DFT results

Cd₂ZnSeTe₂ (C222, #21) by DFT-PBEsol -> incompressibility 54 GPa
SnGeO₄ (I4̄m2, #119), (001) plane strained biaxially by -0.8% by MACE-MPA-0+D3(BJ) (machine-learned potential) -> volume 12.3 Å³/atom
TiIrAl₃ (P3m1, #156) by r2SCAN+rVV10+SOC -> formation energy per atom -0.52 eV atom⁻¹
SiGe (P4̄m2, #115), uniaxial strain ε = +2% along [100] by HSE12s -> calculated energy gap 0.76 eV [measured: Si0.5Ge0.5 (alloy, amorphous): optical gap 1.43 eV (film, hydrogenated a-Si,Ge:H, about 50 at.% Ge, magnetron sputtered, Tauc plot)]
La₂PtGa (Amm2, #38) by SevenNet-l3i5 (machine-learned potential) (remark: without LO-TO splitting) -> highest optical phonon frequency at Γ 138 cm⁻¹
LiTl₂AlCl₆ (Fm3̄m, #225) by DFT-r2SCAN -> formation energy per atom -1.62 eV atom⁻¹
Ga₄NAs₂Sb (I4̄2m, #121) by DFT-r2SCAN -> calculated minimum direct energy gap 0.594 eV
La₂Y₂O₄TeSe (Amm2, #38) by AM05 -> CBM effective mass 3.68 m_e
Ba₂SrCaSe₄ (P2/m, #10) by AM05 -> formation energy per atom -2.01 eV atom⁻¹
TaMoW₂ (P2/m, #10) by DFT-PBEsol -> lowest zone-center optical phonon frequency (negative if imaginary) 145.8 cm⁻¹, electron-phonon coupling parameter 0.188, electron mean free path λ (300 K) 24.62 nm
GeSi₉ (R3m, #160) by TPSS (remark: doubtful: it includes the strain energy of another functional's geometry) -> formation energy per atom 0.01 eV atom⁻¹
L12 ZnPt3 (Pm-3m), on the lattice of CoPt3 by WC (remark: doubtful) -> density of electronic states g(E) within roughly 0.2 eV on either side of the Fermi level 0.888 states/eV per atom, average Fermi velocity 4.111 10⁵ m/s
Rh₃In (I4/mmm, #139) by DFT-HSE06 (remark: doubtful: it includes the strain energy of another functional's geometry) -> formation energy per atom -0.31 eV atom⁻¹
Al₂BP₃ (I4̄m2, #119) by DFT-HSE06 -> calculated minimum direct energy gap 1.881 eV
rock-salt PbSe (Fm-3m), -1.2% uniaxial strain along [111] by B3LYP -> calculated energy gap 1.34 eV [measured: unstrained PbSe (Fm-3m): band gap 0.26 eV (295 K, optical absorption edge)]
cadmium stannate (Pbam, #55), (100) plane strained biaxially by -2.4% by DFT-PBEsol -> calculated energy gap 0.56 eV
CaInGaTe₂S₂ (P1, #1) by DFT-HSE06 -> calculated energy gap 2.82 eV
CaVZnF₆ (P312, #149), ε_biax = +3.6% in the (0001) plane, all other strains zero by LDA+U -> highest spin moment of any atom 2.641 Bohr magnetons
CaMgZn₂Al (I4̄m2, #119), ε_biax = +1.5% in the (001) plane, all other strains zero by PET-OMat-S (machine-learned potential) -> total energy per atom referenced to zero strain 2.819 meV/atom, average of the two in-plane principal stresses (tension taken as positive) 1.383 GPa
copper metasilicate (Pmma, #51), uniaxial [010] strain of +3%, laterally clamped by PET-OMat-S+D3(BJ) (machine-learned potential) (remark: not the ground state) -> total energy per atom referenced to zero strain 10.18 meV/atom, applied uniaxial stress (σ > 0 for tension) 9.194 GPa
La₂InTe (Cmcm, #63) by DFT-HSE06 -> density of electronic states g(E) within roughly 0.2 eV on either side of the Fermi level 0.513 states/eV per atom
NiAs-type TiAs (P63/mmc), at 8 GPa by DFT-PBEsol -> phonon contribution to the basal-plane electrical resistivity at 300 K 44.78 μΩ cm, phonon-induced electrical resistivity in the c direction at 300 K 25.34 μΩ cm, electron-phonon coupling parameter 0.361, electron mean free path λ (300 K) 3.695 nm
rock-salt GaN (Fm-3m) by DFT-r2SCAN -> energy difference ΔE with respect to the wurtzite phase 474.8 meV/atom
BaMgOPo (P6₃mc, #186), (0001) plane strained biaxially by +3% by DFT-HSE06 -> a-axis length 4.582 Å, c-axis lattice parameter 13.03 Å, D_calc 5.422 g/cc, ⟨d_NN⟩ 2.353 Å, shortest bond length from O to its first coordination sphere 1.887 Å, first-shell O bond distance (max.) 1.887 Å
InCl3 (C2/m) by SevenNet-l3i5+D3(BJ) (machine-learned potential) -> formation energy per atom -1.25 eV atom⁻¹ [measured: formation enthalpy -128.4 kcal/mol (298 K)]
NaLiCdSnS₃Se (P1, #1) by PET-OMat-S+D3(BJ) (machine-learned potential) -> formation energy per atom -0.86 eV atom⁻¹
β-iron monoboride by DFT-r2SCAN -> magnetization M 1.02 μB per atom [measured: saturation moment per atom 0.549 μB (powder, magnetometry)]
Bi₂STeCl₂ (P3m1, #156) by rVV10 -> lowest zone-center optical phonon frequency (negative if imaginary) 22.26 cm⁻¹
Ca4AsSbO (I4mm) by PBEsol+D3 -> CBM effective mass 0.21 m_e
CsKIn₂O₂ (Cm, #8), [001], [010] shear strain component = +3.6% by PET-OMat-S (machine-learned potential) -> total energy per atom referenced to zero strain 1.485 meV/atom, shear stress τ 0.488 GPa
SrEuPt₂Ge₆ (Amm2, #38) by DFT-r2SCAN -> volume 20.4 Å³/atom
HfSc₅Ru₄Ga₂ (I4/mmm, #139) by OFR2 -> density of electronic states g(E) within roughly 0.4 eV on either side of the Fermi level 0.414 states/eV per atom, enthalpy of mixing ΔH_mix from the P4/mmm end members Sc₃Ru₂Ga and Hf₃Ru₂Ga -49.29 meV/atom